Calculated properties

Formula & Space group & Case & Functional & Remark & Result & observed \\
\hline
Bi2FeAlO6 & P4/mmm & at 8 GPa & PBE & doubtful & largest local magnetic moment (spin contribution) 2.026 Bohr magnetons & - \\
H1 Mn1 O2 & I4/m & - & r2SCAN & - & largest local magnetic moment (spin contribution) 3.775 Bohr magnetons; energy difference ΔE with respect to the P21/c phase 79.00 meV per atom & - \\
Br1 Mn2 P1 & R-3m & - & PBEsol & - & largest local magnetic moment (spin contribution) 3.632 Bohr magnetons & - \\
K1 O4 V1 Y1 & Pbcm & - & PBE+U & - & largest local magnetic moment (spin contribution) 1.000 Bohr magnetons & - \\
Al1 F5 Fe1 & Immm & +0.75% axial strain in the [010] direction & PBEsol & - & largest local magnetic moment (spin contribution) 3.562 Bohr magnetons; E$_{strain}$ 0.158 meV per atom; axial stress under uniaxial loading (tensile positive) 1.065 GPa & - \\
Cs4 F12 Fe3 Hg1 & R-3m & - & r2SCAN & - & largest local magnetic moment (spin contribution) 4.060 Bohr magnetons & - \\
tapiolite iron(II) tantalate & - & - & r2SCAN & - & largest local magnetic moment (spin contribution) 3.680 Bohr magnetons & ordered moment = 4.08 μB (for Fe) \\
Au6 Ge2 K4 Ni1 & R-3m & - & PBE & - & largest local magnetic moment (spin contribution) 0.000 Bohr magnetons & - \\
Hf1 O4 V1 & P2$_{1}$ & in the ferromagnetic phase & HSE06 & - & largest local magnetic moment (spin contribution) 1.041 Bohr magnetons & - \\
Ba1 Mn1 Sb2 & I4/mmm & +1.5% axial strain in the [110] direction & AM05 & - & largest local magnetic moment (spin contribution) 4.090 Bohr magnetons & Ba1 Mn1 Sb2 (I4/mmm): ordered moment = 3.95 μB (for Mn, at 4 K, by neutron diffraction, on a single crystal) \\
Mn2 S1 Te1 & Cm & - & PBE & - & largest local magnetic moment (spin contribution) 4.380 Bohr magnetons & - \\
CdCl2-type NiCl2 & R-3m & -3% biaxial strain in the (0001) plane & LDA & - & largest local magnetic moment (spin contribution) 1.361 Bohr magnetons; E$_{strain}$ 14.75 meV per atom; avg. in-plane stress (+ = tension) -4.567 GPa & unstrained NiCl2 (CdCl2 type, R-3m): ordered moment = 2.11 μB (for Ni) \\